DFT results

tellurite (tellurium dioxide), -1.6% uniaxial deformation along [001] by HSE06+D3 => calculated min. direct gap 3.432 eV; vs measured: unstrained TeO2 (Pbca): optical gap = 3.7 eV (optical absorption)
PdNiGe2 (P2_1/m), external pressure of 6 GPa by HSE06 => calculated bandgap 0.00 eV
ordered PbCdS1.5Se0.5 (R3m) by r²SCAN => reciprocal of the direction-averaged inverse hole effective mass 0.517 m0
K2Li4Ac2BiSb3 (Cm) by SOGGA => calculated bandgap 0.62 eV